Nd3Cu4Si4 [Immm] | r²SCAN | atomic volume 18.5 Å3/atom
Ag2GeS3 [Cmc21] | HSE06+D3 | atomic volume 21.5 Å3/atom [lab value: volume = 22.06 Å³/atom (diffraction)]
YScO2(O2) [Cm] | HSE | atomic volume 11.7 Å3/atom
delta-WN [P-6m2] | r²SCAN | atomic volume 10.2 Å3/atom [lab value: volume = 10.23 Å³/atom (diffraction)]
Gd2Mo4O15 [P-1] | r²SCAN+U | atomic volume 15.2 Å3/atom [lab value: volume = 15.09 Å³/atom (296 K, diffraction)]
half-Heusler TaRuSb | r²SCAN | atomic volume 19.4 Å3/atom
LuSbO4 [P21/c] | r²SCAN | atomic volume 12.1 Å3/atom
Sn4SbSe7 [Cm] | GGA-PBEsol | atomic volume 26.2 Å3/atom
Nb3Mo3Al2 [Pmm2] | r²SCAN | atomic volume 16.2 Å3/atom
Ti3B4 [Immm] | r²SCAN | atomic volume 9.7 Å3/atom
Ag2CdSnTe4 [I-42m] | r²SCAN | atomic volume 34.0 Å3/atom
CaLaN4 [I41/amd] | r²SCAN | atomic volume 13.7 Å3/atom
C40 chromium disilicide | r²SCAN | atomic volume 11.6 Å3/atom [lab value: volume = 12.02 Å³/atom (diffraction)]
Ca2LaAgF8 [I4/mmm] | r²SCAN+rVV10 | atomic volume 14.4 Å3/atom
AgZn2GaSe4 [I-42m] | r²SCAN | atomic volume 23.8 Å3/atom
fresnoite-type K2V3O8 | r²SCAN+U | atomic volume 16.0 Å3/atom
BaHgS2 [Pmc21] | r²SCAN+rVV10 | atomic volume 27.8 Å3/atom [lab value: volume = 27.86 Å³/atom (296 K, diffraction)]
BiInS [C2/m] | vdW-DF-cx | atomic volume 28.4 Å3/atom
AgSbS [Pnma] | r²SCAN+rVV10 | atomic volume 26.6 Å3/atom
AgAl2AsSe2 [I-4m2] | r²SCAN+rVV10 | atomic volume 23.8 Å3/atom
Ag2MgGeS4 [I-4] | HSE | atomic volume 22.6 Å3/atom
lead(IV) sulfide [P63mc] | optB86b-vdW | atomic volume 23.7 Å3/atom
YNbSi [P4/nmm] | r²SCAN | atomic volume 20.9 Å3/atom
Cu2ZnSnTe2Se2 [C2] | r²SCAN+rVV10 | atomic volume 25.4 Å3/atom